With HSE, we obtain for Na17Li3H2(CH3)2(CN2)8 [P1] a computed direct band gap of 4.97 eV. With HSE, we obtain for monoclinic AgCaHgO4Sc [#10] a computed direct band gap of 3.16 eV and a computed E_gap with SO coupling of 3.03 eV. With HSE, we obtain for cubic AsCl3Sr3 [#221] a computed direct band gap of 2.42 eV and a computed E_gap with SO coupling of 2.35 eV. With HSE, we obtain for tetragonal BiCdClO2 [#99] a computed direct band gap of 3.96 eV. Calculations on Cu3WSbSe3 [R3m] with HSE yield a computed direct band gap of 1.75 eV and a computed E_gap with SO coupling of 1.19 eV. With HSE, we obtain for Cs2Ni(CN)4 [I4/mcm] a computed direct band gap of 2.98 eV and a computed E_gap with SO coupling of 2.98 eV. With HSE, we obtain for α-Bi2O3 [P21/c] a computed direct band gap of 3.59 eV. When Bi2O3 (β, tetragonal, P-421c) is measured, the band gap is 2.58 eV. Calculations on orthorhombic CdSSeZn [#33] with HSE yield a computed direct band gap of 2.34 eV and a computed E_gap with SO coupling of 2.25 eV. Experimentally, Cd0.5Zn0.5S0.5Se0.5 (wurtzite, P63mc) has a band gap of 2.45 eV (film, 300 K, optical transmission). With r²SCAN, we obtain for monoclinic CaHfNa2Te4 [#10] a computed direct band gap of 0.57 eV and a computed E_gap with SO coupling of 0.36 eV. With HSE, we obtain for orthorhombic Fe2N3Ta [#36] a computed direct band gap of 1.41 eV and a computed E_gap with SO coupling of 1.35 eV. Calculations on half-Heusler ScPtSb [F-43m] with HSE yield a computed direct band gap of 1.40 eV and a computed E_gap with SO coupling of 0.79 eV. Calculations on Nd2O3 [Ia-3] with HSE (remark: 4f levels left out) yield a computed direct band gap of 5.17 eV. Experimentally, Nd2O3 (C-form, Ia-3) has an optical gap of 4.0 eV (film, 298 K, UV absorption edge). Calculations on monoclinic Be2O7SiY2 [#4] with HSE yield a computed direct band gap of 6.27 eV. With HSE, we obtain for monoclinic BeO9Si4 [#5] a computed direct band gap of 7.69 eV, a ρ of 2.36 g/cm^3 and an energy above the lowest-energy combination of other phases of 28 meV/atom. Calculations on monoclinic Ca2O10PbSi2Sn [#11] with HSE yield a computed direct band gap of 3.16 eV. With HSE, we obtain for monoclinic MoSe3TeW [#8] a computed direct band gap of 1.19 eV, a computed E_gap with SO coupling of 0.90 eV, a ρ of 7.38 g/cm^3 and an energy above the lowest-energy combination of other phases of 27 meV/atom.